First-principles data

When CeRb2Se4Th (No. 10) is calculated with r²SCAN+rVV10, the mean atomic volume is 32.2 Å³/atom.

In experiments on C8H10 (P21/c), the volume is 9.18 Å³/atom (160 K, diffraction). When C8H10 (No. 14) is calculated with r²SCAN+rVV10, the mean atomic volume is 8.4 Å³/atom.

When LaO3Rb3 (No. 74) is calculated with DFT-r2SCAN, the mean atomic volume is 24.0 Å³/atom.

We ran r²SCAN+U+rVV10 on Br12GeMn5 (No. 12) and found that its mean atomic volume is 27.3 Å³/atom.

In experiments on Cu3As (I-43d), the volume is 13.91 Å³/atom (diffraction). When domeykite (tricopper arsenide) is calculated with DFT-r2SCAN, the mean atomic volume is 13.7 Å³/atom.

We ran r²SCAN+U on BiCu2O6Ru (No. 15) and found that its mean atomic volume is 12.8 Å³/atom.

When CrMn3Ta4 (No. 123) is calculated with DFT-r2SCAN, the mean atomic volume is 14.3 Å³/atom.

We ran DFT-r2SCAN on IrPS (No. 29) and found that its mean atomic volume is 15.2 Å³/atom.

Experiment gives B2C2La (P4/mbm) a volume of 11.55 Å³/atom (diffraction). We ran DFT-r2SCAN on B2C2La (No. 140) and found that its mean atomic volume is 11.6 Å³/atom.

We ran r²SCAN+rVV10 on Na3TbTm2Te6 (C2/m) and found that its mean atomic volume is 30.6 Å³/atom.

When Ce2Li3Se6Y (No. 12) is calculated with DFT-r2SCAN, the mean atomic volume is 24.8 Å³/atom.

We ran r²SCAN+rVV10 on AsCrS4 (No. 12) and found that its mean atomic volume is 19.3 Å³/atom.

When AgIn2Y3 (No. 123) is calculated with DFT-r2SCAN, the mean atomic volume is 25.7 Å³/atom.

We ran DFT-r2SCAN on ordered K0.5Li0.5F (No. 129) and found that its mean atomic volume is 13.1 Å³/atom.

When ordered Ba3RhI0.5Br1.5 (No. 12) is calculated with r²SCAN+rVV10, the mean atomic volume is 36.8 Å³/atom.

We ran r²SCAN+rVV10 on C10H8Br2CdCl2N2 (P21/c) and found that its mean atomic volume is 12.8 Å³/atom.

We ran DFT-r2SCAN on VAu2Zn (P4/mmm) and found that its mean atomic volume is 15.9 Å³/atom.

We ran DFT-r2SCAN on Zn2Fe2OTe3 (P-4m2) and found that its mean atomic volume is 22.9 Å³/atom.

When AlBi2Sc6 (No. 189) is calculated with DFT-r2SCAN, the mean atomic volume is 24.2 Å³/atom.

We ran DFT-r2SCAN on Nb2Ta (No. 65) and found that its mean atomic volume is 18.0 Å³/atom.

We ran r²SCAN+rVV10 on AsP3 (Pm) and found that its mean atomic volume is 21.2 Å³/atom.

We ran r²SCAN+rVV10 on Ba2CaSb2 (No. 14) and found that its mean atomic volume is 41.3 Å³/atom.

We ran DFT-r2SCAN on La7Rh5In6Ge3 (P-6) and found that its mean atomic volume is 24.2 Å³/atom.

When YMgRhIn3 (Pmma) is calculated with DFT-r2SCAN, the mean atomic volume is 21.6 Å³/atom.